Calculated properties

At the r2SCAN+rVV10 level, KCl3 (potassium chloride) (space group Pnnm, orthorhombic) shows a volume per atom of 28.1 Å^3/atom.
At the DFT (r2SCAN) level, MgPt2In (space group Fm-3m) shows a volume per atom of 16.6 Å^3/atom.
According to r2SCAN+rVV10, Tl2InGaF6 (thallium indium gallium fluoride) (space group Fm-3m, cubic) has a volume per atom of 17.2 Å^3/atom.
According to DFT (PBEsol), double perovskite Ca3TeO6 has a volume per atom of 12.9 Å^3/atom.
According to DFT (r2SCAN), NaRa3SbO6 (space group R-3c) has a volume per atom of 17.7 Å^3/atom.
According to r2SCAN+rVV10, Na3TaI2F6 (space group P-3, trigonal) has a volume per atom of 20.7 Å^3/atom.
In experiments on EuO (Fm-3m), the volume is 17.01 Å³/atom (diffraction). According to hybrid DFT (HSE06), rock-salt EuO has a volume per atom of 16.8 Å^3/atom.
According to DFT (r2SCAN), Sr2Ca3Pd2Pb intermetallic (space group I-42m, tetragonal) has a volume per atom of 30.6 Å^3/atom.
According to DFT (r2SCAN), Ni13Bi3As12 (nickel bismuth arsenide) (space group R-3m, rhombohedral) has a volume per atom of 15.8 Å^3/atom.
According to DFT (r2SCAN), ThNi2P2 (space group Pnma) has a volume per atom of 15.8 Å^3/atom.
Experimentally, LaMn2Si2 (I4/mmm) has a volume of 17.96 Å³/atom (diffraction). At the DFT (r2SCAN) level, LaMn2Si2 (lanthanum manganese silicide) (space group I4/mmm, tetragonal) shows a volume per atom of 18.5 Å^3/atom.
According to DFT (PBEsol), kieserite-type MgSeO4·H2O has a volume per atom of 10.8 Å^3/atom.
Experiment gives Nb2CS2 (P-3m1) a volume of 15.82 Å³/atom (diffraction). At the r2SCAN+rVV10 level, 1T-Nb2CS2 shows a volume per atom of 16.1 Å^3/atom.
According to DFT (r2SCAN), InZrF7 (indium zirconium fluoride) (space group P42nm, tetragonal) has a volume per atom of 14.4 Å^3/atom.
At the DFT (r2SCAN) level, Ba2Pt2SiP (space group P21) shows a volume per atom of 24.1 Å^3/atom.
At the DFT (r2SCAN) level, TbRhPb intermetallic (space group P-62m, hexagonal) shows a volume per atom of 21.8 Å^3/atom.
According to r2SCAN+rVV10, TaS2Br2 (space group P-1, triclinic) has a volume per atom of 24.4 Å^3/atom.
Experimentally, As2O3 (P21/c) has a volume of 15.41 Å³/atom (diffraction). According to DFT (r2SCAN), claudetite II (As2O3) has a volume per atom of 16.3 Å^3/atom.
As measured, USb2O6 (C2/m) has a volume of 14.96 Å³/atom (diffraction). According to r2SCAN+rVV10, USb2O6 (space group C2/m, monoclinic) has a volume per atom of 14.7 Å^3/atom.
In the lab, LaSb (Fm-3m) shows a volume of 34.17 Å³/atom (diffraction). According to DFT (r2SCAN), rock-salt LaSb (space group Fm-3m, cubic) has a volume per atom of 35.3 Å^3/atom.
At the r2SCAN+rVV10 level, Cu3PSe2S2 (space group Pmn21, orthorhombic) shows a volume per atom of 18.4 Å^3/atom.
Measurements on AlAs (F-43m) find a volume of 22.67 Å³/atom (diffraction). At the r2SCAN+rVV10 level, AlAs (aluminum arsenide) shows a volume per atom of 22.7 Å^3/atom.
At the DFT (r2SCAN) level, ZnGe5AsF (space group Imma, orthorhombic) shows a volume per atom of 21.1 Å^3/atom.
In the lab, KTaO3 (Pm-3m) shows a volume of 12.69 Å³/atom (298 K, diffraction). According to DFT (r2SCAN), cubic KTaO3 has a volume per atom of 12.7 Å^3/atom.
According to r2SCAN+D4, GaTeBr (space group Pnnm, orthorhombic) has a volume per atom of 31.3 Å^3/atom.
At the r2SCAN+rVV10 level, half-Heusler LuNiBi (space group F-43m) shows a volume per atom of 21.1 Å^3/atom.
Experimentally, NiAs2 (Pnnm) has a volume of 16.29 Å³/atom (diffraction). According to DFT (r2SCAN), rammelsbergite (NiAs2) (space group Pnnm, orthorhombic) has a volume per atom of 16.3 Å^3/atom.
At the DFT (r2SCAN) level, CdSnO3 (cadmium tin oxide) (space group Pnma, orthorhombic) shows a volume per atom of 12.1 Å^3/atom.
According to DFT (r2SCAN), Zr4Al3C6 (zirconium aluminum carbide) (space group P-6m2, hexagonal) has a volume per atom of 12.5 Å^3/atom.
According to DFT (r2SCAN), Th3Cu4Ge4 (thorium copper germanide) (space group Immm, orthorhombic) has a volume per atom of 19.1 Å^3/atom.
At the DFT (r2SCAN) level, ThSF2 (space group Cmcm, orthorhombic) shows a volume per atom of 16.6 Å^3/atom.
According to DFT (PBE), Ca2Ir intermetallic (space group I4/mcm, tetragonal) has a volume per atom of 25.5 Å^3/atom.